First-principles data

* orthorhombic Fe$_3$Co$_2$ (No. 69), +0.75% equibiaxial strain in (001): PET-OMat-S (machine-learned potential) E(ε) − E(0) 1.186 meV per atom, average in-plane normal stress (+ tensile, − compressive) 2.196 GPa
* hexagonal CoAl$_3$ (No. 187): DFT-PBEsol calculated VBM–CBM gap 0.0 eV
* delafossite InAgO2 (R-3m): DFT-PBEsol (remark: without LO-TO splitting) top zone-centre optical mode 601 cm-1 [measured: highest zone-centre phonon 614 cm⁻¹ (3-layer polytype, powder, Raman)]
* hexagonal TiMoSe$_4$ (No. 187), -0.75% strain applied along the [0001] axis: optB86b-vdW (remark: doubtful) electronic DOS in a window of about ±0.2 eV centered on the Fermi energy 0.236 states/eV per atom
* trigonal Ti$_4$In$_2$CO (No. 164): MACE-MPA-0 (machine-learned potential) atomic volume 15 Å^3/atom
* full-Heusler MnNi$_2$Al: SevenNet-0 (machine-learned potential) atomic volume 12 Å^3/atom
* Co2Pd3Ni3Ge8 (Pm): SevenNet-0 (machine-learned potential) compression modulus 130 GPa
* Co2Pd3GeSb (Fd-3m): DFT-PBE E$_f$ -0.1 eV atom⁻¹
* trigonal ordered WS$_{1.75}$Se$_{0.25}$ (No. 156), +1.6% equibiaxial strain in (0001): r²SCAN+rVV10 atomic volume 19 Å^3/atom
* PbSiGe2 (Pmm2), +1.5% uniaxial strain along [100]: PET-OMAD-S (machine-learned potential) E(ε) − E(0) 1.186 meV per atom, uniaxial stress (tension positive) 1.020 GPa
* hexagonal Mn$_3$Fe$_3$GaBi (No. 187), -2% strain applied along the [0001] axis: DFT-PBE atomic volume 13 Å^3/atom
* monoclinic Mg$_4$SnSiO$_8$ (No. 12): PW91 electron effective mass m* 0.34 m₀
* trigonal NbMoCN (No. 156): DFT-r2SCAN electronic DOS in a window of about ±0.2 eV centered on the Fermi energy 0.319 states/eV per atom, ⟨v$_F$⟩ 3.610 10⁵ m/s
* monoclinic MgCdSn$_2$O$_4$ (No. 6): MACE-MPA-0 (machine-learned potential) (remark: without LO-TO splitting) top zone-centre optical mode 480 cm-1
* trigonal ordered Na$_{0.5}$Li$_{0.5}$S (No. 156): MACE-MPA-0+D3(BJ) (machine-learned potential) arithmetic mean of the Voigt and Reuss shear moduli 13.05 GPa, isotropic Young's modulus in the Voigt–Reuss–Hill (VRH) scheme 34.62 GPa, maximum zone-centre phonon frequency ω$_{max}$ of the modelled cell 469.8 cm-1, total energy with respect to the P63/mmc-ordered phase 27.36 meV per atom, Voigt-Reuss-Hill Poisson ratio ν$_{VRH}$ 0.327, longitudinal wave speed c$_L$ in a polycrystal 4.897 km/s
* rhombohedral Sc$_2$LaAlO$_6$ (No. 146): DFT-PBE compression modulus 154 GPa
* tetragonal TaBi$_2$SbO$_{10}$ (No. 99), external pressure of 1.5 GPa: DFT-PBEsol volumetric strain -1.997 %
* orthorhombic InBiGaAlSb$_4$ (No. 39), -2% equibiaxial strain in (100): DFT-r2SCAN a-axis lattice constant 9.302 Å, cell length b 8.897 Å, c lattice constant 12.99 Å, crystal density 5.605 g cm⁻³, mean NN distance 2.736 Å, shortest Ga–neighbor distance in the first coordination shell 2.668 Å
* trigonal CaZn$_2$AsBi (No. 156): PET-OMAD-S (machine-learned potential) compression modulus 49 GPa
* SnGeSiN4 (Pm), +0.5% uniaxial strain along [100]: PBE+D3(BJ) calculated VBM–CBM gap 1.8 eV
* monoclinic Ti$_2$IrPtSi$_4$ (No. 6): PET-OMat-S (machine-learned potential) lowest optical phonon frequency at Γ (imaginary shown as negative) 59.03 cm-1
* trigonal GaAlPSb (No. 156), +3% equibiaxial strain in (0001): r²SCAN+rVV10 E(ε) − E(0) 18.55 meV per atom, average in-plane normal stress (+ tensile, − compressive) 3.897 GPa
* tetragonal BaSrIrO$_4$ (No. 107): MACE-MPA-0 (machine-learned potential) single-crystal elastic constant C44 41.67 GPa
* Pb2CdAs2 (Cmc21), +4.5% shear strain between [100] and [001]: DFT-PBE calculated VBM–CBM gap 0.3 eV
* fluorite-type platinum dialuminide, +1% equibiaxial strain in (001): DFT (LDA) electronic DOS in a window of about ±0.2 eV centered on the Fermi energy 0.396 states/eV per atom, ⟨v$_F$⟩ 9.823 10⁵ m/s
* Ga2TeSe (P-6m2): PBE+D3(BJ) single-crystal elastic constant C33 37.76 GPa, single-crystal elastic constant C44 9.69 GPa
* tetragonal Pb$_2$HfTiO$_6$ (No. 99): PBE+U electron effective mass m* 0.31 m₀
* tetragonal PtCd$_2$Zn (No. 123): optB88-vdW (remark: without LO-TO splitting) top zone-centre optical mode 190 cm-1
* rhombohedral TiCoNiSi$_3$ (No. 160), -1% equibiaxial strain in (0001): DFT-PBE a-axis lattice constant 3.802 Å, c lattice constant 19.70 Å, crystal density 5.043 g cm⁻³, mean NN distance 2.332 Å, shortest Ni–neighbor distance in the first coordination shell 2.366 Å, longest Ni bond length in the first coordination shell 2.550 Å
* tetragonal Ba$_3$TaPb$_2$O$_9$ (No. 123): SevenNet-l3i5 (machine-learned potential) single-crystal elastic constant C44 52.63 GPa
* orthorhombic Cd$_3$SeTe$_2$ (No. 44), -1.5% equibiaxial strain in (010): PET-MAD-S 1.6 (machine-learned potential) atomic volume 33 Å^3/atom
* trigonal InScNP (No. 156): DFT-PBE (remark: without LO-TO splitting) top zone-centre optical mode 457 cm-1